Calculated properties

Within WC, Ag₃AsO₄ in P4̄3n (biaxially strained by -2% in the (001) plane) is found to have a density of electronic states g(E) within roughly 0.4 eV on either side of the Fermi level of 0.304 states/eV per atom.
Ni2Si in Pnma (-1.5% biaxial strain in the (100) plane) was studied in DFT (LDA), where its density of electronic states g(E) within roughly 0.4 eV on either side of the Fermi level equals 0.380 states/eV per atom.
MoSeTe in Pm (biaxially strained by -1.5% in the (001) plane) was studied in revTPSS, where its density of electronic states g(E) within roughly 0.4 eV on either side of the Fermi level equals 0.303 states/eV per atom.
As measured, unstrained Ni2Mo3O8 (hexagonal, polar honeycomb M2Mo3O8 type, P63mc) has an ordered moment of 1.47 μB (single crystal, for Ni, 2 K, single-crystal neutron diffraction). Within SOGGA, Ni2Mo3O8 in P63mc (+2% uniaxial strain along [0001]) (remark: doubtful: a label or description may not fit the structure that was computed) is found to have a density of electronic states g(E) within roughly 0.4 eV on either side of the Fermi level of 0.405 states/eV per atom, a degree of spin polarisation around E_F of -47.64 % and a largest single-site spin moment (m_max) of 1.483 μ_B.
Within OFR2, MnFe8Ni3 in Pmmm (at 5 GPa) is found to have a density of electronic states g(E) within roughly 0.4 eV on either side of the Fermi level of 0.885 states/eV per atom, a degree of spin polarisation around E_F of -47.00 % and a largest single-site spin moment (m_max) of 3.252 μ_B.
La5ScAs6 in C2/m was studied in DFT-r2SCAN, where its density of electronic states g(E) within roughly 0.4 eV on either side of the Fermi level equals 0.100 states/eV per atom.
Within DFT-r2SCAN, HfZr₆N₇ in R3̄m (P = 9 GPa) is found to have a density of electronic states g(E) within roughly 0.4 eV on either side of the Fermi level of 0.311 states/eV per atom.
Within DFT-PBEsol, Ti8SiC3 in R-3m (+2.4% biaxial strain in the (10-10) plane, other dimensions held) is found to have a density of electronic states g(E) within roughly 0.4 eV on either side of the Fermi level of 0.731 states/eV per atom, an elastic strain energy of 11.77 meV/atom and an average in-plane stress (σ_xx + σ_yy)/2 (tensile > 0) of 5.303 GPa.